{"formula": "WV2O6", "sg": "P42/mnm", "case": "+1.5% uniaxial strain along [100], other dimensions held", "xc": "PBEsol", "magnetization M [μ_B/atom]": 0.40}
{"formula": "CsKGe₂H₆", "sg": "Pm, no. 6", "xc": "PBEsol", "bulk modulus B [GPa]": 12}
{"formula": "UCo₂Si₂", "sg": "Fmmm, no. 69", "case": "(001) plane strained biaxially by +3%", "xc": "r2SCAN", "remark": "doubtful", "average volume per atom [Å3/atom]": 15.3}
{"formula": "MnCoNi₂", "sg": "C2/m, no. 12", "xc": "PET-OMat-S (machine-learned potential)", "E_f [eV per atom]": 0.01}
{"formula": "Al₂CoCu₂", "sg": "I4/mmm, no. 139", "xc": "MS-PBEl", "remark": "doubtful: it includes the strain energy of another functional's geometry", "E_f [eV per atom]": -0.41}
{"formula": "Lu₃SbO₃", "sg": "C2/m, no. 12", "xc": "PBEsol", "E_f [eV per atom]": -2.84}
{"formula": "Li₂InGaSe₂Te₂", "sg": "P1, no. 1", "xc": "PBEsol", "E_f [eV per atom]": -0.67}
{"formula": "alpha-bismuth oxide", "sg": "P2₁/c, no. 14", "case": "uniaxial [100] strain of -2%", "xc": "r2SCAN", "a-axis length [Å]": 5.763, "b [Å]": 8.290, "length of lattice vector c [Å]": 7.497, "mass per unit volume [g/cm^3]": 9.328, "⟨dNN⟩ [Å]": 2.158, "shortest Bi nearest-neighbour distance [Å]": 2.133, "lab value": "Bi2O3 (monoclinic alpha, P21/c): a = 5.849, b = 8.166, c = 7.51 Å (P21/c setting, on the paper's own axes); unstrained Bi2O3 (bismite, P21/c): density 9 g/cm³"}
{"formula": "AgCo3CuAl3", "sg": "P4mm", "xc": "r2SCAN", "magnetization M [μ_B/atom]": 0.55}
{"formula": "SrCaPb", "sg": "Pnma, no. 62", "case": "sheared by +3.6% between the [010] and [001] axes", "xc": "PET-OMat-S (machine-learned potential)", "ΔE vs. the undeformed cell [meV per atom]": 3.029, "shear stress τ [GPa]": 0.739}
{"formula": "Ta₃VCo₂", "sg": "Fmm2, no. 42", "case": "uniaxial [001] strain of +0.5%", "xc": "r2SCAN", "a-axis length [Å]": 4.900, "b [Å]": 8.441, "length of lattice vector c [Å]": 8.499, "mass per unit volume [g/cm^3]": 13.45, "⟨dNN⟩ [Å]": 2.520, "shortest Co nearest-neighbour distance [Å]": 2.450}
{"formula": "Nb₇Co₆", "sg": "R3̄m, no. 166", "case": "uniaxial [112̄0] strain of +1.5%, laterally clamped", "xc": "r2SCAN", "DOS within ~0.4 eV of EF [states/eV per atom]": 1.022, "ΔE vs. the undeformed cell [meV per atom]": 3.257, "uniaxial tensile stress (negative in compression) [GPa]": 5.490}